Computed values

According to PBE+U, CoLa3O6 (Cmc2_1) has a volume of 16.0 Å³ per atom.

At the DFT-PBEsol level, Ge6HfTa2 (C222) shows a volume of 16.2 Å³ per atom.

At the DFT-r2SCAN level, ordered WSe0.5Te1.5 (P3m1) (remark: doubtful: it includes the strain energy of another functional's geometry) shows an energy of formation of -0.19 eV per atom.

At the DFT-PBE level, alpha-cristobalite-like CO2 (P4_12_12) (+1.5% uniaxial strain along [001]) shows a volume of 7.9 Å³ per atom. Experiment gives unstrained CO2 (Pa-3) a volume of 14.82 Å³/atom (150 K, diffraction).

At the PET-OMAD-S (machine-learned potential) level, ilmenite NaO3Sb (R-3) (+2.4% biaxial strain in the (0001) plane, other dimensions held) shows an energy relative to the unstrained cell of 13.05 meV/atom and a mean in-plane stress, positive in tension of 6.298 GPa.

According to HSE06@PBE, a nanosheet of I2Mg has a calculated smallest direct gap of 5.101 eV.

At the DFT-PBE level, HfSi2O6 (C222) (+1% uniaxial strain along [010]) shows a calculated smallest direct gap of 5.153 eV.

According to DFT (LDA), HfTa2O6 (I4/mmm) has a volume of 10.1 Å³ per atom.